AlNb3C2 (P6_3/mmc, no. 194), neutral V_Al, supercell of 48 atoms; optB88-vdW; density of states within about 0.4 eV of the Fermi level 0.363 states/eV per atom
CuIr(11-20) (P-6m2, no. 187), film thickness 8.0 Å; PBEsol; density of states within about 0.2 eV of the Fermi level 1.078 states/eV per atom
NiPtGe2(010) (Pmc2_1, no. 26), film thickness 17.9 Å; PET-OMat-S (machine-learned potential); surface energy 1.45 J/m²
B2 AlPt(110) (Pm-3m, no. 221), film thickness 13.0 Å; PBE (remark: doubtful: it includes the strain energy of another functional's geometry); surface energy 0.89 J/m²
rhombohedral elemental bismuth; PBE; volume 36.9 Å³ per atom [experimental value: volume 35.38 Å³/atom (diffraction)]
GaIn2P3 (P3m1, no. 156), Zn_In (site 2 of 2), 1 out of 8; PBE+D3; substitution energy 0.32 eV
GeSb2SeTe3 (R3m), sheet, 1 layer; LDA (remark: doubtful); electron affinity 5.12 eV
marcasite chromium diantimonide(001), film thickness 7.8 Å; PBE (remark: not the ground state); theoretical band gap 0.00 eV [experimental value: bulk CrSb2 (Pnnm): band gap 0.14 eV (200 to 260 K, thermal gap, resistivity versus temperature)]
tetragonal perovskite strontium hafnium oxide; PBE; static dielectric constant 38.9 [experimental value: SrHfO3 (Pnma): static permittivity 31 (ceramic, at 1 MHz)]
ε-GaTe (P-6m2), sheet, 2 layers; PBE+D3(BJ) (remark: doubtful); electron affinity 3.94 eV
alpha-Sn (Fd-3m), neutral Sn vacancy, 32-atom cell, from the pure elements; GFN1-xTB (tight binding); formation energy 1.36 eV [experimental value: Sn (I41/amd): vacancy formation energy 0.5 eV (positron annihilation)]
Pb3SeTe2 (P-3m1), (10-10) surface, 15.8 Å film; HSE06@PBE; ionization potential 4.92 eV
CoFeMn2 (P4mm, no. 99), Ni_Co, 12.5% Ni-doped; PBE; density of states within about 0.4 eV of the Fermi level 1.089 states/eV per atom; spin polarisation near the Fermi level 31.39 %; net spin moment of the cell 54 μB; largest spin moment on one atom 2.613 μB
CdHg2Te3, (010) film, about 14 Å thick ({110} on the underlying cubic axes); HSE06; electron affinity 4.19 eV
M'-YTaO4 (P2/c), neutral Ta vacancy, 24-atom cell; PBE; mean outward shift of the defect site's first shell of neighbours 0.191 Å; largest shift of a host atom 0.330 Å
GeSb2Se4 (R3m, no. 160), 2D sheet, 1-layer slab; HSE06 (remark: doubtful); electron affinity 4.71 eV
ordered In0.5Ga0.5P(11-20) (P3m1, no. 156), film thickness 6.0 Å; PBEsol; surface energy 0.69 J/m²
GaBN2 (R3m, no. 160); PBEsol; mean electronic relative permittivity 5.444; long-wavelength refractive index (mean over directions) 2.333; birefringence (extraordinary less ordinary index) 0.052
SnHfS4 (P3m1, no. 156), P_S (site 3 of 4), 6.25% P-doped; LDA; net spin moment of the cell 0.979 μB; largest spin moment on one atom 0.388 μB
AuZr2 (I4/mmm, no. 139); PET-OMAD-S (machine-learned potential); volume 20.5 Å³ per atom [experimental value: volume 20.52 Å³/atom (diffraction)]
Al3AsSb2(11-20) (P3m1, no. 156), film thickness 10.6 Å; PBE+D3(BJ); ionization potential 4.95 eV
TaWN2 (Pmm2), neutral W-on-Ta antisite, 32-atom cell; r²SCAN; mean outward shift of the defect site's first shell of neighbours 0.000 Å; largest shift of a host atom 0.021 Å
HfNCl (hafnium chloronitride) (Pmmn, no. 59), neutral V_Cl, supercell of 24 atoms; PBE0@PBE; theoretical widest gap near the Fermi level 1.993 eV; theoretical gap between filled and empty levels 1.614 eV; net spin moment of the cell 1 μB; largest spin moment on one atom 0.120 μB [experimental value: undoped HfNCl (β, R-3m): band gap 3.5 eV (indirect, approximate)]
NiSi (nickel monosilicide) (Pmmn, no. 59); r²SCAN; volume 11.3 Å³ per atom [experimental value: NiSi (Pnma): volume 12.09 Å³/atom (diffraction)]